DFT results

Calculations on Ca2GaRh3 (space group R-3m) with r2SCAN yield a bulk modulus of 119 GPa. With r2SCAN, we obtain for the (112) surface plane of CoRu6Si (space group P4/mmm) a surface energy of 2.08 J/m². Experiment gives GeO2 (P3121) a band gap of 6.6 eV (hexagonal, quartz type). Calculations on α-quartz GeO2 with HSE06 yield a theoretical band gap of 5.49 eV. Calculations on BaN3Re (space group C2/c) with r2SCAN yield a theoretical band gap of 2.09 eV. Calculations on CrB-type ScSi with r2SCAN yield a phonon-limited resistivity at 300 K along the best direction of 8.71 μΩ cm. Calculations on Ba2N (space group R-3m) with vdW-DF-cx yield a density of 4.81 g/cm³, an energy above competing phases of -15 meV/atom and a states at Fermi level of 0.78 per eV per atom. With AMSET without the carriers' screening of phonons (r2SCAN's bands fitted to HSE06's, with spin-orbit coupling), we obtain for AgKTe3Zr (space group P21/m) a mobility of electrons at 600 K by AMSET of 14 cm²/(V s), a peak power factor with electrons at 600 K by AMSET of 4.7 μW/(cm K²), a Seebeck coefficient with 10¹⁹ electrons per cm³ at 600 K by AMSET of -340 μV/K, a peak figure of merit with electrons at 600 K for an assumed lattice of 0.24, a mobility of electrons at 600 K by AMSET along the second-best axis of 11 cm²/(V s) and a rate at which polar phonons scatter electrons in the pure crystal at 600 K of 201.7 per ps. Calculations on calcium-ferrite-type FeNaO4Sn (temperature: 300) with r2SCAN+U (remark: without scattering by spins) yield a lattice thermal conductivity in its best direction at 300 K by the Boltzmann equation in r2SCAN+U of 11.47 W/(m K), a mean lattice thermal conductivity with one isotope of each element at 300 K by the Boltzmann equation in r2SCAN+U of 6.69 W/(m K), a lattice thermal conductivity along a at 300 K by the Boltzmann equation in r2SCAN+U of 3.57 W/(m K), a lattice thermal conductivity along b at 300 K by the Boltzmann equation in r2SCAN+U of 11.47 W/(m K) and a lattice thermal conductivity along c at 300 K by the Boltzmann equation in r2SCAN+U of 4.88 W/(m K). With HSE06 with spin-orbit coupling, we obtain for NiAs-type TiSb (space group P63/mmc) an inversion energy by HSE06 (negative if inverted) of -0.37 eV. Calculations on wurtz-stannite Cu2S4SiZn with r2SCAN yield a depth of absorption at 30.4 nm by TDDFT of 54.6 nm, a depth of absorption at 58.4 nm by TDDFT of 15.2 nm, a reflectance at 30.4 nm by TDDFT of 0.26 % and a reflectance at 58.4 nm by TDDFT of 9.9 %. Calculations on wolframite-type O4ScTa with Pollmann-Büttner model on r2SCAN+rVV10, with the ions' screening yield a binding energy of the direct exciton with the ions' screening of 0.1635 eV and a radius of the direct exciton with the ions' screening of 3.3 Å. With r2SCAN+rVV10, we obtain for AuCu3-type Sn3Th (space group Pm-3m) a width of the hyperbolic range of photon energy of 0.00 eV, a chroma C* of 2, a lightness L* of 85, a redness a* of -1, a yellowness b* of 2 and a least plasma energy over polarisations of 7.44 eV. With an optimally tuned hybrid (PBE-based), we obtain for CuLaSTe (space group P21/c) a tuned share of exact exchange at short range of 27.8 % and a spread of the Wannier function that it's tuned on of 3.55 Å². Calculations on CHf4N (space group P-3m1) with r2SCAN yield a spin polarisation of the current, negative for the minority spin of 16 %, a lowest plasma frequency of any direction of 3.06 eV, a highest plasma frequency of any direction of 3.91 eV, a resistivity times mean free path of 13.8 10⁻¹⁶ Ω m², a resistivity times mean free path, along the best axis of 11.8 10⁻¹⁶ Ω m² and a resistivity times mean free path, along the worst axis of 21.0 10⁻¹⁶ Ω m². Calculations on CaPdIn2 (space group Cmcm) (element: In) with r2SCAN, harmonic yield a root-mean-square displacement of In along one axis at 298 K by r2SCAN of 0.098 Å. Measurements on WNi4 (I4/m) find a volume of 11.67 Å³/atom (diffraction). Calculations on WNi4 (space group I4/m) with r2SCAN yield a volume of 11.3 Å³ per atom. With r2SCAN, we obtain for Ag3Au4 (space group Immm) a bulk modulus of 131 GPa. With r2SCAN, with a whole hole, we obtain for quadruple perovskite Cr4Cu3O12Y (remark: may be 1 to 2 eV off in a magnet with no gap) a first peak of the O K edge with a whole hole of 531.72 eV, a first inflection of the O K edge with a whole hole of 529.4 eV and a tallest peak of the O K edge with a whole hole of 543.6 eV. With r2SCAN, we obtain for AlFe2Mn (space group I4/mmm) a formation energy of -0.10 eV per atom. Calculations on BFe2Ni (space group Pnma) with Meep, on r2SCAN yield a wire-grid extinction ratio at 193 nm of 17.9 dB and a wire-grid transmittance at 193 nm of 28 %. As measured, InLiO8W2 (C2/c) has a density of 7.31 g/cm³ (single crystal). With r2SCAN, we obtain for InLiO8W2 (space group C2/c) a density of 7.41 g/cm³, an energy above competing phases of -37 meV/atom and a cohesive energy of 5.84 eV/atom. Calculations on Br4NaNd (space group P-1) (gap: G0W0) with the Bethe-Salpeter equation (on r2SCAN's bands) yield a binding energy of the lowest singlet exciton by the Bethe-Salpeter equation of 0.985 eV, a height of the first bright exciton above the lowest singlet of 126 meV, a separation of the lowest singlet from the first that isn't dark of 68 meV, a total oscillator strength of the first bright exciton of 0.20 per nm³, a best-polarised oscillator strength of the first bright exciton of 0.6 per nm³ and a height of the lowest singlet exciton above the lowest triplet of 183.8 meV. With r2SCAN+rVV10, from the optical spectrum, we obtain for NiP (space group Pbca) a plasma energy of the free electrons of 2.60 eV. With r2SCAN, we obtain for AuOSc3 (space group I4/mcm) a shear modulus of 72 GPa and a Young's modulus of 180 GPa.